Calculated properties

Calculations on rhombohedral antimony (R-3m) with HSEsol, Reuss's bound, as under hydrostatic pressure yield a B0 of 41 GPa. In experiments on Sb (R-3m), the bulk modulus is 38.3 GPa (298 K).
Calculations on kieserite-type FeSO4·H2O with PET-OMat, Reuss's bound at 300 K, on a structure that the potential relaxed and DFT didn't yield a B0 of 40 GPa. Experimentally, it has a bulk modulus of 45 GPa (high-pressure diffraction).
With HSEsol, we obtain for antifluorite magnesium plumbide a B0 of 44 GPa. Measurements on it find a bulk modulus of 38.6 GPa (Voigt average from measured stiffnesses).
Calculations on rocksalt calcium telluride (Fm-3m) with rVV10 yield a B0 of 38 GPa. When it is measured, the bulk modulus is 42 GPa (rock-salt).
Calculations on yttrium nickel borocarbide (YNi2B2C) (I4/mmm) with PET-MAD, Reuss's bound at 300 K, on a structure that the potential relaxed and DFT didn't yield a B0 of 172 GPa. Experimentally, YNi2B2C (I4/mmm) has a bulk modulus of 180 GPa (body-centred tetragonal borocarbide, single crystal, resonant ultrasound spectroscopy).
Calculations on wolframite-type MgWO4 (P2/c) with AM05, under hydrostatic pressure yield a B0 of 136 GPa. When MgWO4 (P2/c) is measured, the bulk modulus is 160 GPa (wolframite, powder, high-pressure x-ray diffraction).
With PBE0, we obtain for rocksalt europium monoxide a B0 of 94 GPa. In the lab, it shows a bulk modulus of 110 GPa.
With revPBE+D3, we obtain for A15 V3Ge a B0 of 210 GPa. When it is measured, the bulk modulus is 170 GPa (300 K).
With revTPSS, we obtain for rhodium (Rh) (Fm-3m) a B0 of 299 GPa. As measured, it has a bulk modulus of 271 GPa (fcc).
Calculations on perovskite YTiO3 (Pnma) with LAK yield a B0 of 187 GPa. Experiment gives it a bulk modulus of 163 GPa (orthorhombic perovskite (GdFeO3 type), 295 K, synchrotron powder XRD in diamond-anvil cell).
Calculations on epsilon-FeSi (P213) with RPBE yield a B0 of 207 GPa. In experiments on it, the bulk modulus is 176 GPa (B20, single crystal, single-crystal X-ray diffraction).
Calculations on KAl3(SO4)2(OH)6 (R-3m) with vdW-DF2, Reuss's bound, as under hydrostatic pressure yield a B0 of 54 GPa.
Calculations on body-centered cubic niobium with r2SCAN+D3 yield a B0 of 182 GPa. When it is measured, the bulk modulus is 170 GPa.
Calculations on chalcopyrite cadmium germanium arsenide with MS2 yield a B0 of 62 GPa. As measured, CdGeAs2 (I-42d) has a bulk modulus of 69.9 GPa (from the measured elastic constants of Hailing et al. 1982).
Calculations on monazite neodymium phosphate with optB88-vdW yield a B0 of 123 GPa. Experimentally, it has a bulk modulus of 127 GPa (polycrystal).
With DFT-PBEsol, we obtain for zinc aluminate spinel a B0 of 202 GPa. Measurements on it find a bulk modulus of 201.7 GPa (gahnite, powder, isothermal, third-order Birch-Murnaghan, unusually high K' = 7.62).
With hybrid DFT (HSE06), we obtain for bismuth copper oxyselenide (BiCuOSe) (P4/nmm) a B0 of 86 GPa. Measurements on it find a bulk modulus of 83 GPa (powder, synchrotron XRD in diamond anvil cell).
Calculations on β-magnesium silicide with r2SCAN, Reuss's bound at 300 K yield a B0 of 55 GPa. In experiments on it, the bulk modulus is 55 GPa (Voigt average from measured stiffnesses).
Calculations on inverse spinel magnesium indium sulfide (Imma) with optB86b-vdW yield a B0 of 70 GPa.
Calculations on L12 Cu3Au (Pm-3m) with BLYP yield a B0 of 113 GPa. Measurements on it find a bulk modulus of 152 GPa.
With optB88-vdW, we obtain for palladium cobaltate delafossite a B0 of 210 GPa. As measured, it has a bulk modulus of 224 GPa (delafossite, 3rd-order Birch-Murnaghan fit, high-pressure XRD).
Calculations on monoclinic zirconia with RPBE yield a B0 of 171 GPa. Experimentally, it has a bulk modulus of 210 GPa (ZrO2 type, 7-coordinated).
With vdW-DF2, under hydrostatic pressure, we obtain for 2H-SnS2 (P-3m1) a B0 of 22 GPa. Measurements on it find a bulk modulus of 29 GPa (berndtite, single crystal, isothermal, linear P-V fit to 5 GPa, static compression).
With PBEsol, under hydrostatic pressure, we obtain for scheelite-type barium molybdate (I41/a) a B0 of 63 GPa. In the lab, it shows a bulk modulus of 56 GPa (scheelite, high-pressure synchrotron powder X-ray diffraction).
With r2SCAN+D4, we obtain for α-thallium a B0 of 34 GPa. In experiments on it, the bulk modulus is 35.4 GPa.
With RPA, we obtain for matlockite-type barium fluorochloride (on the r2SCAN structure) a B0 of 52 GPa. As measured, it has a bulk modulus of 62 GPa.
Calculations on orthorhombic osmium diboride (Pmmn) with LAK yield a B0 of 311 GPa. In experiments on it, the bulk modulus is 365 GPa.
With SCAN, Reuss's bound, as under hydrostatic pressure, we obtain for paraelectric antimony sulfoiodide (Pnma) a B0 of 16 GPa.
With r2SCAN+rVV10, we obtain for α-tungsten monoboride a B0 of 367 GPa. Experiment gives it a bulk modulus of 381 GPa (powder, radial X-ray diffraction in a diamond anvil cell to 36 GPa).
Calculations on rutile zinc fluoride (P42/mnm) with BLYP, Reuss's bound, as under hydrostatic pressure yield a B0 of 88 GPa. Experimentally, it has a bulk modulus of 105 GPa.
With PBE0, Reuss's bound, as under hydrostatic pressure, we obtain for chromium(III) oxychloride (CrOCl) (Pmmn) a B0 of 2 GPa. Measurements on it find a bulk modulus of 29 GPa (orthorhombic FeOCl-type layered ambient phase, single crystal, single-crystal x-ray diffraction in diamond anvil cell).
With PBE0, we obtain for mullite-type PbAlO(BO3) a B0 of 83 GPa.